{"formula": "AgAlTe2", "sg": "P-4m2", "case": "temperature: 300", "xc": "Boltzmann equation in the hybrid HSE06", "average lattice thermal conductivity at 300 K (HSE06) [W/(m K)]": 3.1, "HSE06 Boltzmann-transport lattice thermal conductivity κl along the poorest-conducting direction at 300 K [W/(m K)]": 2.39, "ratio of maximum to minimum directional lattice thermal conductivity at 300 K from the Boltzmann transport equation with HSE06": 1.43, "phonon ⟨Γ/ω⟩ at 300 K (HSE06, BTE) [%]": 2.41, "ratio of coherences' conductivity κC to total lattice thermal conductivity at 300 K (Boltzmann equation, HSE06) [%]": 2.51}
{"formula": "ScMoSi", "sg": "Pnma", "xc": "PBEsol with the coupling to phonons", "γ [mJ/(mol K²)]": 5.45}
{"formula": "Mg2Ge3O8", "sg": "P63mc", "xc": "HSE06 hybrid DFT", "lattice thermal conductivity along the most conductive direction at 300 K from the Boltzmann transport equation with HSE06 [W/(m K)]": 15.71}
{"formula": "BaSrPb2O6", "sg": "Pmn21", "xc": "r2SCAN meta-GGA", "volume per atom [Å³/atom]": 15.3}
{"formula": "Ti3W", "sg": "P21/m", "xc": "Eliashberg theory (on r2SCAN's linear response, with PBEsol's spin-orbit correction)", "electronic heat capacity coefficient calculated with r2SCAN, after any correction for spin-orbit interaction [mJ/(mol K²)]": 28.75, "anisotropic Eliashberg Tc with the r2SCAN functional (incl. SOC correction, if any) [K]": 14.9, "electron-phonon coupling constant": 1.16, "Tc (iso. Eliashberg, r2SCAN, incl. any SOC correction) [K]": 14.1, "relative spread of the superconducting gap over the Fermi surface (r2SCAN, with any SOC correction) [%]": 33, "clean-limit London penetration depth (r2SCAN, with any spin-orbit correction) [nm]": 77}
{"formula": "(C5H6N5)2Cl2·H2O", "sg": "P2/c", "xc": "G₀W₀@r2SCAN", "calculated smallest direct gap from G₀W₀, neglecting the electron–hole interaction [eV]": 5.97}
{"formula": "Y3ZrN4", "sg": "Cmmm", "xc": "r2SCAN meta-GGA", "r2SCAN resistivity of a square wire of width 8 nm at 300 K, including any spin-orbit correction [μΩ cm]": 34.1, "electron transport relaxation time τtr at 300 K (Drude model, r2SCAN, incl. any SOC correction) [fs]": 12.9, "phonon-limited electrical resistivity at 77 K from the Ziman formula [μΩ cm]": 0.97, "plasma energy ħω_p calculated with r2SCAN, including any SOC shift [eV]": 4.80, "phonon-limited TCR at 300 K (r2SCAN, including any SOC correction) [% per K]": 0.468, "r2SCAN electrical resistivity anisotropy ratio (max/min, including any SOC correction)": 1.03}
{"formula": "zinc-blende ZnTe", "case": "temperature: 300", "xc": "r2SCAN+rVV10", "lattice thermal conductivity along the c axis at 300 K (BTE, r2SCAN) [W/(m K)]": 20.58, "observed": "thermal conductivity = 18 W/(m K) (300 K)"}